Calculated properties

When Li₃Pb (Fm-3m) is calculated with GGA-PBE, the min. optical phonon freq. at Γ (imag. as negative) is 193.6 cm-1.
When PbS (lead sulphide) (Cmcm) is calculated with r²SCAN+rVV10, the volume per atom is 25.8 Å³/atom. As measured, PbS (Fm-3m) has a volume of 25.98 Å³/atom (200 K, diffraction).